Simulation summary

Rh3Ru4Ti (Pmm2, #25) by PET-OMat-S (machine-learned potential) => Debye temperature from elastic constants 455.0 K
titanium disilicide (P21/m, #11) by r²SCAN => Debye temperature from elastic constants 719.6 K [experiment: TiSi2 (Fddd): Debye temperature 662 K (single crystal, calorimetric, T^3 term of the specific heat)]
Ge2PtTaZr (Cm, #8) by r²SCAN => Debye temperature from elastic constants 276.9 K
Co4Cu3HgS8 (R-3m, #166) by PET-OMat-S (machine-learned potential) => Debye temperature from elastic constants 307.5 K
CdSe4TeZn4 (I-4m2, #119) by PBEsol => Debye temperature from elastic constants 240.1 K
Al2As2Ga3Sb3 (I-4m2, #119) by PBEsol => Debye temperature from elastic constants 290.8 K
GaMnV (I4mm, #107) by PBEsol => Debye temperature from elastic constants 495.3 K
Ta2NbSi2 (P4/mbm) by r²SCAN => Debye temperature from elastic constants 445.2 K
Ag2Al2Se3Te (Fmm2, #42) by r²SCAN => Debye temperature from elastic constants 211.0 K
Ga2Sn2Y3 (C2/m, #12) by r²SCAN => Debye temperature from elastic constants 288.8 K
SSeTeY2 (Imm2, #44) by HSE12 => Debye temperature from elastic constants 244.4 K
Al4Cu2NiPt (P4/mmm, #123) by r²SCAN => Debye temperature from elastic constants 400.0 K
InNa4Rh3Se8 (R-3m, #166) by PET-OMat-S (machine-learned potential) => Debye temperature from elastic constants 255.2 K
B2Ba2MgS6 (C2/m, #12) by PBEsol => Debye temperature from elastic constants 260.3 K
Co2Mo (Cmcm, #63) by PBEsol => Debye temperature from elastic constants 530.7 K
Ga3K2NaTe6 (C2/m, #12) by PET-MAD-S 1.6 (machine-learned potential) => Debye temperature from elastic constants 168.0 K